| Crystal | Symmetry | Functional | Result | experiment |
|---|---|---|---|---|
| cubic Ru4Cu3LaO12 | Im-3 | r²SCAN | mean phonon frequency 341 cm-1; Debye temperature of the mean phonon frequency 655 K; widest phonon gap 47 cm-1; zero point energy 63.5 meV/atom; isochoric specific heat at 298 K 0.422 J/(g K) | Debye temperature 480 K (polycrystal, calorimetric, T³ term of the heat capacity) |
| HgCd3O4 | Pmn21 | r²SCAN | mean phonon frequency 240 cm-1; Debye temperature of the mean phonon frequency 461 K; widest phonon gap 93 cm-1; zero point energy 44.7 meV/atom; isochoric specific heat at 298 K 0.286 J/(g K) | - |
| monoclinic PaSr2Cs3S6 | C2/m | r²SCAN+rVV10 | mean phonon frequency (Cs) 61 cm-1; mean phonon frequency (Sr) 120 cm-1; mean phonon frequency (Pa) 116 cm-1; mean phonon frequency (S) 202 cm-1 | - |
| Sc7BCl12 | R3 | r²SCAN | mean phonon frequency (Sc) 216 cm-1; mean phonon frequency (B) 481 cm-1; mean phonon frequency (Cl) 180 cm-1 | - |
| SmMn(SeO3)2Cl | P-1 | r²SCAN+U | mean phonon frequency (Sm) 129 cm-1; mean phonon frequency (Mn) 166 cm-1; mean phonon frequency (Se) 257 cm-1; mean phonon frequency (Cl) 155 cm-1; mean phonon frequency (O) 430 cm-1 | - |
| NaFeGe2O6 | C2/c | r²SCAN+U | mean phonon frequency (Na) 179 cm-1; mean phonon frequency (Fe) 250 cm-1; mean phonon frequency (Ge) 300 cm-1; mean phonon frequency (O) 466 cm-1 | - |
| monoclinic RuBiSr2O6 | P2_1/c | r²SCAN | mean phonon frequency (Sr) 128 cm-1; mean phonon frequency (Bi) 101 cm-1; mean phonon frequency (Ru) 250 cm-1; mean phonon frequency (O) 343 cm-1 | - |
| orthorhombic NiCaSi2 | Cmcm | r²SCAN | mean phonon frequency (Ca) 197 cm-1; mean phonon frequency (Ni) 193 cm-1; mean phonon frequency (Si) 273 cm-1 | - |
| tetragonal IrMnBiO6 | P4_2nm | r²SCAN+U | mean phonon frequency (Bi) 132 cm-1; mean phonon frequency (Mn) 241 cm-1; mean phonon frequency (Ir) 190 cm-1; mean phonon frequency (O) 402 cm-1 | - |
| B11 AgZr | - | r²SCAN | mean phonon frequency (Zr) 157 cm-1; mean phonon frequency (Ag) 110 cm-1 | - |
| cubic Ru2Tb2O7 | Fd-3m | r²SCAN | mean phonon frequency 347 cm-1; Debye temperature of the mean phonon frequency 667 K; widest phonon gap 7 cm-1; zero point energy 64.6 meV/atom; isochoric specific heat at 298 K 0.336 J/(g K) | - |
| orthorhombic Fe4CaO6 | Cmcm | r²SCAN+U | mean phonon frequency (Ca) 230 cm-1; mean phonon frequency (Fe) 219 cm-1; mean phonon frequency (O) 395 cm-1 | - |
| cubic Co4B6O13 | I-43m | r²SCAN+U | mean phonon frequency (Co) 218 cm-1; mean phonon frequency (B) 849 cm-1; mean phonon frequency (O) 587 cm-1 | - |
| tetragonal AuCsO | I4/mmm | r²SCAN+rVV10 | mean phonon frequency (Cs) 67 cm-1; mean phonon frequency (Au) 95 cm-1; mean phonon frequency (O) 409 cm-1 | - |
| orthorhombic Ba6P3O | Cmc2_1 | r²SCAN+rVV10 | mean phonon frequency (Ba) 78 cm-1; mean phonon frequency (P) 172 cm-1; mean phonon frequency (O) 265 cm-1 | - |
| β-SbO2 | - | r²SCAN | mean phonon frequency (Sb) 198 cm-1; mean phonon frequency (O) 448 cm-1 | - |
| rhombohedral HgAsP | R3m | r²SCAN+rVV10 | mean phonon frequency (Hg) 28 cm-1; mean phonon frequency (As) 163 cm-1; mean phonon frequency (P) 281 cm-1 | - |
| rhombohedral InAuS2 | R-3m | r²SCAN | mean phonon frequency (Au) 72 cm-1; mean phonon frequency (In) 118 cm-1; mean phonon frequency (S) 276 cm-1 | - |
| tetragonal InAsS4 | I-4 | r²SCAN+rVV10 | mean phonon frequency (In) 120 cm-1; mean phonon frequency (As) 224 cm-1; mean phonon frequency (S) 237 cm-1 | - |
| trigonal RuCoBiO6 | P312 | r²SCAN+U | mean phonon frequency (Bi) 94 cm-1; mean phonon frequency (Co) 326 cm-1; mean phonon frequency (Ru) 260 cm-1; mean phonon frequency (O) 428 cm-1 | - |
| monoclinic Ge2TeSe | Pm | r²SCAN+rVV10 | mean phonon frequency (Ge) 117 cm-1; mean phonon frequency (Te) 98 cm-1; mean phonon frequency (Se) 117 cm-1 | - |
| köttigite (Zn3(AsO4)2·8H2O) | - | r²SCAN+rVV10 | mean phonon frequency (Zn) 170 cm-1; mean phonon frequency (H) 1694 cm-1; mean phonon frequency (As) 326 cm-1; mean phonon frequency (O) 436 cm-1 | - |
| monoclinic WLu2O6 | P2/c | r²SCAN | mean phonon frequency (Lu) 134 cm-1; mean phonon frequency (W) 203 cm-1; mean phonon frequency (O) 463 cm-1 | - |
| hexagonal Mn2P | - | r²SCAN | mean phonon frequency (Mn) 207 cm-1; mean phonon frequency (P) 304 cm-1 | - |